{"compound": "InNi₂La₂", "space_group": "P4/mbm", "system": "(100)-plane biaxial strain: +3.6%, cell clamped out of plane", "method": "DFT (LDA)", "calculated E_gap [eV]": 0.00, "experimental value": "unstrained InNi2La2 (P4/mbm): band gap = 0 eV (a metal, no gap)"}
{"compound": "W3PtS6Se2", "space_group": "P3m1", "system": "on the lattice of Zr3PtS6Se2", "method": "hybrid DFT (HSE06)", "calculated E_gap [eV]": 0.00}